Computed values

[hybrid DFT (HSE06)] Pb3Te2Cl2 in C2/m: theoretical energy band gap = 1.6 eV
[DFT (r2SCAN)] La3As2O7Cl in P42/mnm: theoretical energy band gap = 3.6 eV
[hybrid DFT (HSE06)] lithium zinc nitride in F-43m: theoretical energy band gap = 1.9 eV; vs observed: band gap 1.91 eV (at an unstated temperature)
[hybrid DFT (HSE06)] LiY(CO3)2 in C2/c: theoretical energy band gap = 6.8 eV
[hybrid DFT (HSE06)] KTaB2O6 in Pmn21: theoretical energy band gap = 5.3 eV
[DFT (r2SCAN)] CaZn6Ga6 in Immm: theoretical energy band gap = 0.0 eV
[r2SCAN+U] SrNi2(AsO4)2·2H2O in C2/m: theoretical energy band gap = 3.9 eV
[hybrid DFT (HSE06)] BiPO4 in Pmn21: theoretical energy band gap = 4.8 eV; vs observed: BiPO4 (phase not stated): band gap 3.7 eV
[hybrid DFT (HSE06)] InOBr in Pmmn: theoretical energy band gap = 3.3 eV
[hybrid DFT (HSE06)] Cs4NpF10 in I4/m: theoretical energy band gap = 1.7 eV
[DFT (r2SCAN)] Sc8Co2In in C2/m: theoretical energy band gap = 0.0 eV
[hybrid DFT (HSE06)] TiMnFeSb in F-43m: theoretical energy band gap = 0.0 eV
[hybrid DFT (HSE06)] KAgHF6 in P1: theoretical energy band gap = 2.5 eV
[DFT (r2SCAN)] CaMg2Au2Ga2 in R-3m: theoretical energy band gap = 0.0 eV
[hybrid DFT (HSE06)] KNiAl2(PO4)3·2H2O in C2/c: theoretical energy band gap = 6.0 eV
[hybrid DFT (HSE06)] K2Li2NpO4 in C2/m: theoretical energy band gap = 3.6 eV
[DFT (r2SCAN)] FrPtTl in C2/m: theoretical energy band gap = 0.0 eV
[hybrid DFT (HSE06)] magnesium phosphide in P-3m1: theoretical energy band gap = 1.9 eV; vs observed: Mg3P2 (Ia-3): band gap 1.6 eV (approximate value)
[hybrid DFT (HSE06)] Na2TlAlO4 in I-4: theoretical energy band gap = 3.0 eV
[hybrid DFT (HSE06)] Ba3Ni2O6 in I4/mmm: theoretical energy band gap = 0.0 eV
[hybrid DFT (HSE06)] SrPbTi2O6 in Amm2: theoretical energy band gap = 3.0 eV; vs observed: Pb0.5Sr0.5TiO3 (alloy): optical gap 3.55 eV (film)
[DFT (r2SCAN)] Ra2AgF6 in Cmce: theoretical energy band gap = 1.0 eV
[DFT (r2SCAN)] tin(II) metaphosphate in C2/c: theoretical energy band gap = 3.5 eV
[r2SCAN+rVV10] SnBiSb2 in P4/mmm: theoretical energy band gap = 0.0 eV